Calculated properties

| crystal | space group | functional | result | lab value |
|---|---|---|---|---|
| beta-GaSe | P63/mmc | HSE06 | calculated min. direct gap 1.90 eV | smallest direct gap 1.97 eV (powder, diffuse reflectance) |
| YBiAl2Se6 | Pm | r²SCAN+rVV10 | calculated min. direct gap 2.02 eV | - |
| In2AsP | P3m1 | HSE06+D3 | calculated min. direct gap 0.97 eV; volumetric mass density 5.35 g/cm³; ΔE vs. competing phases 14 meV/atom | - |
| BiThO3(IO3) | Pc | HSE06 | calculated min. direct gap 3.77 eV; calculated energy gap including spin-orbit interaction 3.53 eV | - |
| ThCuNTe | P4/nmm | HSE06 | calculated min. direct gap 1.89 eV | - |
| demicheleite-(Cl) (bismuth sulfide chloride) | - | HSE06 | calculated min. direct gap 2.68 eV | band gap 1.89 eV (SbSI type) |
| Li2TaSbO6 | P-1 | HSE06 | calculated min. direct gap 5.11 eV | - |
| kyawthuite (BiSbO4) | C2/c | HSE06 | calculated min. direct gap 4.41 eV; calculated energy gap including spin-orbit interaction 4.11 eV | - |
| PbUO4 (lead uranate) | R-3m | BEEF-vdW | calculated min. direct gap 1.89 eV | - |
| KSb | P2_1/c | HSE06 | calculated min. direct gap 1.25 eV | band gap 0.9 eV |
| Li3BN2 (lithium nitridoborate) | C2/c | HSE06 | calculated min. direct gap 4.68 eV | - |
| α-gallium orthophosphate | P3_121 | HSE06 | calculated min. direct gap 6.79 eV | band gap 7.1 eV |
| Cu2BaS2 | Pnma | HSE06 | calculated min. direct gap 2.03 eV | band gap 2.3 eV (α) |
| SrS4O13 | C2/c | HSE06 | calculated min. direct gap 6.81 eV | - |
| Cu3AgBaS3 | Cmcm | HSE06 | calculated min. direct gap 1.73 eV | - |
| CaMgP2O7 | C2 | r2SCAN | calculated min. direct gap 6.35 eV | - |